At the hybrid DFT (HSE06) level, LiCoC4O4 [P-43m] (at 2 GPa) shows a calculated smallest direct gap of 5.482 eV.

At the evGW0@r²SCAN level, AlPO$_{4}$ [Cmcm] shows a calculated smallest direct gap of 8.942 eV.

According to r²SCAN+SOC, Cs$_{2}$CaCd$_{2}$S$_{4}$ [C2/m] has a calculated smallest direct gap of 2.455 eV.

According to hybrid DFT (HSE06), Ba$_{2}$MgF$_{6}$ [I4/mmm] ([001], [100] shear strain component = +0.75%) has a calculated smallest direct gap of 9.115 eV, an energy relative to the unstrained cell of 0.100 meV/atom and a shear stress of 0.253 GPa.

According to DD-RSH-CAM, LiGaCl4 [I-4] (at 1 GPa) has a calculated smallest direct gap of 8.485 eV.

According to MS0, C23H11F5O2S2 [P-1] (at 0.5 GPa) has a calculated smallest direct gap of 1.655 eV.

According to mBJ, LiBGeO$_{4}$ [I$\bar{4}$] (under biaxial strain of +0.5% in the (110) plane) has a calculated smallest direct gap of 7.428 eV.

According to HSE12s, Zr$_{2}$Hf$_{2}$S$_{7}$Se [Cm] (at 4 GPa) has a calculated smallest direct gap of 0.881 eV.

At the HSE06+D3(BJ) level, SiP [P-3m1] shows a calculated smallest direct gap of 2.670 eV. Experimentally, SiP (Cmc21) has a band gap of 1.71 eV.

According to WC, In$_{3}$GaAs$_{2}$Sb$_{2}$ [Fmm2] (under biaxial strain of +1.5% in the (001) plane) (remark: doubtful: the gap is so narrow that the bands may be crossed or inverted) has a calculated smallest direct gap of 0.017 eV.

At the DFT (r2SCAN) level, CdZnSe2 [P3m1] shows a calculated smallest direct gap of 1.216 eV. Measurements on CdZnSe2 (alloy, F-43m) find a band gap of 2.1 eV (experimental value quoted from Adachi's 2009 compilation).

According to rVV10, C$_{10}$H$_{16}$N$_{2}$O$_{3}$S$_{4}$ [C2/c] has a calculated smallest direct gap of 2.743 eV.